{"formula": "SnCSi2O8", "sg": "#5", "case": "biaxially strained by +3% in the (010) plane", "xc": "PBE+D3(BJ)", "calculated lowest direct band-gap energy E_dir [eV]": 2.854}
{"formula": "Li4PCl", "sg": "R-3m", "xc": "r2SCAN0", "calculated lowest direct band-gap energy E_dir [eV]": 2.393}
{"formula": "calcium carbonate (CaCO3)", "sg": "#62", "case": "biaxially strained by +2% in the (010) plane", "xc": "HSE06@PBE", "calculated lowest direct band-gap energy E_dir [eV]": 6.848}
{"formula": "Y2Sc2Al3N7", "sg": "R-3m", "xc": "DFT-PBEsol", "calculated lowest direct band-gap energy E_dir [eV]": 1.234}
{"formula": "WLa2O6", "sg": "#19", "xc": "DFT-PBEsol", "calculated lowest direct band-gap energy E_dir [eV]": 3.325}
{"formula": "ordered Ga0.5Al0.5Sb", "sg": "#156", "xc": "PBE0@PBE", "calculated lowest direct band-gap energy E_dir [eV]": 1.700}
{"formula": "Al2GaPAs2", "sg": "#44", "xc": "HSE06@PBE", "calculated lowest direct band-gap energy E_dir [eV]": 2.293}
{"formula": "diamond (carbon)", "xc": "GW (G0W0 from PBE)", "calculated lowest direct band-gap energy E_dir [eV]": 7.322, "experimental value": "smallest direct gap = 7.3 eV (diamond)"}
{"formula": "NaCsSe", "sg": "#129", "xc": "GW (G0W0 from PBE)", "calculated lowest direct band-gap energy E_dir [eV]": 3.319}
{"formula": "ordered CuIn0.5Al0.5O2", "sg": "#187", "case": "under 6 GPa", "xc": "PBE+D3", "calculated lowest direct band-gap energy E_dir [eV]": 1.101}
{"formula": "zirconium nitride chloride (ZrNCl)", "case": "two-dimensional structure, +2.4% in-plane biaxial strain", "xc": "HSE06@PBE", "calculated lowest direct band-gap energy E_dir [eV]": 2.916}
{"formula": "beta-quartz silica", "case": "under uniaxial strain of -0.75% in the [1-100] direction", "xc": "HSE06@PBE", "calculated lowest direct band-gap energy E_dir [eV]": 7.627, "experimental value": "unstrained SiO2 (P42/mnm): optical gap = 8.75 eV (single crystal, 290 K, optical absorption threshold)"}
{"formula": "Ge3N4", "sg": "P31c", "case": "+1.5% biaxial strain in the (0001) plane", "xc": "DFT-PBE", "calculated lowest direct band-gap energy E_dir [eV]": 2.066}
{"formula": "Pb2SiSe4", "sg": "P21/c", "case": "-0.75% biaxial strain in the (001) plane", "xc": "HSE06@PBE", "calculated lowest direct band-gap energy E_dir [eV]": 1.939}
{"formula": "MoSBr", "sg": "#216", "xc": "HSE06@PBE", "calculated lowest direct band-gap energy E_dir [eV]": 1.702}
{"formula": "MgZnO2", "sg": "P-4m2", "xc": "AM05", "calculated lowest direct band-gap energy E_dir [eV]": 2.003, "experimental value": "MgZnO2 (alloy, P63mc): band gap = 4.5 eV (film)"}
{"formula": "cerussite (PbCO3)", "sg": "Pnma", "xc": "DFT-PBE", "calculated lowest direct band-gap energy E_dir [eV]": 3.356, "experimental value": "band gap = 4.4 eV"}
{"formula": "ordered W0.25Mo0.75O3", "sg": "#6", "xc": "rev-vdW-DF2", "calculated lowest direct band-gap energy E_dir [eV]": 2.244}
{"formula": "anatase titanium dioxide", "case": "sheared by +3% between the [110] and [001] axes", "xc": "DFT-PBE", "calculated lowest direct band-gap energy E_dir [eV]": 2.489, "experimental value": "unstrained TiO2 (anatase, I41/amd): smallest direct gap = 3.98 eV (experiment quoted from earlier work)"}
{"formula": "Y8O8STe3", "sg": "#123", "xc": "PBE0@PBE", "calculated lowest direct band-gap energy E_dir [eV]": 3.325}
{"formula": "germanium monosulfide (GeS)", "sg": "#160", "case": "under uniaxial strain of -1% in the [0001] direction", "xc": "PBEsol0", "remark": "doubtful: the step to a band edge, which was taken from another method's bands, may not hold here", "calculated lowest direct band-gap energy E_dir [eV]": 0.698, "experimental value": "unstrained GeS (Pnma): smallest direct gap = 1.6 eV (single crystal, room-temperature absorption)"}
{"formula": "antimony(III) telluride (Sb2Te3)", "case": "two-dimensional structure, +1% in-plane biaxial strain", "xc": "HSE06@PBE", "calculated lowest direct band-gap energy E_dir [eV]": 1.187}
{"formula": "ordered ZnSn0.5Si0.25Ge0.25N2", "sg": "#1", "xc": "PBE0@PBE", "calculated lowest direct band-gap energy E_dir [eV]": 3.045}
{"formula": "ordered Si0.625Ge0.375", "sg": "#215", "case": "biaxially strained by -1.2% in the (111) plane", "xc": "PBE0@PBE", "calculated lowest direct band-gap energy E_dir [eV]": 1.557}